First-principles data

| compound | space group | theory | modulus of rigidity [GPa] | modulus of elasticity [GPa] | observed |
|---|---|---|---|---|---|
| TaTiN | P3m1 | r2SCAN | 134 | 341 | - |
| Sn₂Zn₂SbP₃ | C2 | r2SCAN+rVV10 | 38 | 97 | - |
| orthorhombic PdGe | - | PBEsol | 52 | 139 | - |
| Y₄Ge₃ | I-43d | PBEsol | 46 | 114 | - |
| Bi₁₂SiO₂₀ | I23 | r2SCAN+rVV10 | 36 | 92 | shear modulus = 33 GPa, Young's modulus = 84 GPa |
| Y3ZrN4 | C2/m | r2SCAN | 143 | 343 | - |
| TiK₃S₃ | C2/m | r2SCAN+rVV10 | 9 | 23 | - |
| CdP₄O₁₁ | P-1 | r2SCAN+rVV10 | 23 | 56 | - |
| SnLi₄ | R-3m | r2SCAN | 15 | 38 | - |
| SnGa₅La₃O₁₄ | P3 | r2SCAN | 48 | 128 | - |
| BaSe₂S | P2₁ | r2SCAN+rVV10 | 25 | 62 | - |
| SrIrIn4 | Pmma | r2SCAN | 39 | 97 | - |
| CuRe₄Ti₅ | P4/mmm | r2SCAN | 72 | 193 | - |
| TaSn2 | Fddd | r2SCAN | 53 | 137 | - |
| Sc3SiTe2 | C2/m | r2SCAN | 45 | 111 | - |
| Mo₃W | Pm-3n | r2SCAN | 113 | 299 | - |
| Y2Se | R-3m | r2SCAN | 25 | 66 | - |
| Co₆Fe | C2/m | r2SCAN | 110 | 279 | - |
| CrRa₅N₅ | C2/m | r2SCAN+rVV10 | 17 | 43 | - |
| PbHg₂GeP₄ | I-4 | r2SCAN | 32 | 82 | - |
| Pt2AuZn4 | Cmmm | r2SCAN | 41 | 114 | - |
| MoGaO₄ | I4₁md | r2SCAN+U | 105 | 271 | - |
| IrMn₃Hf₂ | R-3m | r2SCAN | 89 | 219 | - |
| D-type Er₂Si₂O₇ | - | r2SCAN | 71 | 185 | Young's modulus = 144 GPa (polycrystal, nanoindentation) |